Simulation summary

formula & symmetry & functional & remark & net magnetic moment [μB/atom] & experiment \\
\hline
triclinic CuSO4·5H2O & P-1, No. 2 & LAK & - & 0.05 & - \\
barringerite (Fe2P) & - & vdW-DF3-opt2 & in its own antiferromagnetic order & 0.00 & saturation moment per atom = 0.9567 μB (hexagonal Fe2P type, magnetisation) \\
AlB2-type MnB2 & - & RPBE & in its own antiferromagnetic order & 0.00 & saturation moment per atom = 0.0833 μB (AlB2 type, bulk magnetic measurements) \\
tetragonal Th3Si2 & P4/mbm, No. 127 & HSE06+D3 & - & 0.00 & - \\
C15 Ru2La & - & BLYP & - & 0.00 & - \\
awaruite (Ni3Fe) & - & B3LYP & - & 1.50 & saturation moment per atom = 1.2 μB (Cu3Au type, ordered, approximate) \\
cubic Mo & Im-3m, No. 229 & vdW-DF-cx & - & 0.00 & - \\
rhombohedral Fe3Y & R-3m, No. 166 & HSEsol & - & 1.80 & saturation moment per atom = 1.25 μB \\
triclinic WCuO4 & - & DFT (PBEsol) & in its own antiferromagnetic order & 0.00 & - \\
polydymite (Ni3S4) & - & r2SCANh & - & 0.00 & - \\
Ba2CuTeO6 & C2/m & revPBE+D3 & in its own antiferromagnetic order & 0.00 & - \\
cubic La3Se4 & I-43d, No. 220 & BEEF-vdW & - & 0.07 & - \\
trigonal AgTlSe2 & P-31m, No. 162 & vdW-DF2 & - & 0.00 & - \\
tephroite (Mn2SiO4) & - & MS2 & in its own antiferromagnetic order & 0.00 & - \\
Heusler GaMnRu2 & - & revPBE & in its own antiferromagnetic order & 0.00 & - \\
CuAl2-type NiZr2 & - & vdW-DF3-opt2 & - & 0.00 & - \\
monoclinic CeNaP2Se6 & P21/c, No. 14 & HSE06+D3 & - & 0.10 & - \\
Cr3Ir & Pm-3n & B3LYP & - & 0.03 & - \\
filled skutterudite Fe4CeP12 & Im-3, No. 204 & hybrid DFT (HSE06) & - & 0.00 & - \\
cubic Al20Ti2La & Fd-3m, No. 227 & vdW-DF2 & - & 0.00 & - \\
L21 FeCo2Ge & - & vdW-DF-cx & - & 1.37 & saturation moment per atom = 1.48 μB (Heusler) \\
C15 Fe2Lu & Fd-3m, No. 227 & vdW-DF3-opt2 & - & 0.95 & saturation moment per atom = 0.99 μB (4.2 K, saturation magnetization) \\
half-Heusler CoTiSb & - & vdW-DF2 & - & 0.00 & - \\
rhombohedral Ce15B8N25 & R-3c, No. 167 & HSE06+D3 & - & 0.19 & - \\